First-principles data

HSE06 run on iron dititanate (space group Cmcm, No. 63) finished: B (HSE06) = 189.5 GPa, modulus of rigidity from HSE06 = 68 GPa, E (HSE06) = 182 GPa
HSE06 run on zircon-type YAsO4 (space group I41/amd) finished: B (HSE06) = 136 GPa, modulus of rigidity from HSE06 = 60 GPa, E (HSE06) = 156 GPa [expt.: bulk modulus 142 GPa (zircon, powder, 300 K, high-pressure XRD)]
HSE06 run on ordered ZnSe0.8S0.2 (space group R3m, No. 160) finished: B (HSE06) = 64 GPa, modulus of rigidity from HSE06 = 30 GPa, E (HSE06) = 78 GPa
HSE06 run on defect chalcopyrite ZnGa2Te4 (space group I-4) finished: B (HSE06) = 32 GPa, modulus of rigidity from HSE06 = 21 GPa, E (HSE06) = 52 GPa [expt.: ZnGa2Te4 (alloy, I-42m): bulk modulus 39.8 GPa (295 K, diamond-anvil X-ray diffraction to 12.1 GPa)]
HSE06 run on Ca1 Cu2 O4 (space group I4_1/a, No. 88) finished: B (HSE06) = 129.8 GPa, modulus of rigidity from HSE06 = 63 GPa, E (HSE06) = 162 GPa
HSE06 run on Al2 C1 N1 O1 Sc1 (space group R3m, No. 160) finished: B (HSE06) = 194.9 GPa, modulus of rigidity from HSE06 = 134 GPa, E (HSE06) = 327 GPa
HSE06 run on Zn2ScSbO6 (space group R3) finished: B (HSE06) = 188.4 GPa, modulus of rigidity from HSE06 = 86 GPa, E (HSE06) = 224 GPa
HSE06 run on Cd3MnTe4 (space group Pmm2) finished: B (HSE06) = 39.4 GPa, modulus of rigidity from HSE06 = 14 GPa, E (HSE06) = 38 GPa
HSE06 run on Ba2ScSbO6 (space group Fm-3m) finished: B (HSE06) = 154.6 GPa, modulus of rigidity from HSE06 = 100 GPa, E (HSE06) = 247 GPa
HSE06 run on Ti2O3 (space group C2/c) finished: B (HSE06) = 198 GPa, modulus of rigidity from HSE06 = 73 GPa, E (HSE06) = 196 GPa [expt.: Ti2O3 (R-3c): shear modulus 94.5 GPa; Ti2O3 (α-Al2O3 type, R-3c): bulk modulus 207.29 GPa (300 K, adiabatic, Hill average of single-crystal constants, ultrasonic pulse)]
HSE06 run on orthorhombic magnesium silicon nitride (space group Pna2_1, No. 33) finished: B (HSE06) = 188.5 GPa, modulus of rigidity from HSE06 = 114 GPa, E (HSE06) = 285 GPa [expt.: bulk modulus 184 GPa (powder), shear modulus 113 GPa (powder), Young's modulus 281 GPa (ceramic)]
HSE06 run on zircon-type ScVO4 (space group I41/amd) finished: B (HSE06) = 164 GPa, modulus of rigidity from HSE06 = 42 GPa, E (HSE06) = 117 GPa [expt.: bulk modulus 178 GPa (zircon, 300 K, high-pressure powder XRD)]
HSE06 run on Ag1 As1 In2 Te2 (space group I-4m2, No. 119) finished: B (HSE06) = 45.5 GPa, modulus of rigidity from HSE06 = 18 GPa, E (HSE06) = 48 GPa
HSE06 run on MnP-type platinum silicide finished: B (HSE06) = 197 GPa, modulus of rigidity from HSE06 = 80.3 GPa, E (HSE06) = 212 GPa
HSE06 run on As1 Cu1 Te1 (space group Pnma, No. 62) finished: B (HSE06) = 56 GPa, modulus of rigidity from HSE06 = 22 GPa, E (HSE06) = 58.2 GPa
HSE06 run on CALYO (space group I4mm, No. 107) finished: B (HSE06) = 179 GPa, modulus of rigidity from HSE06 = 116 GPa, E (HSE06) = 286 GPa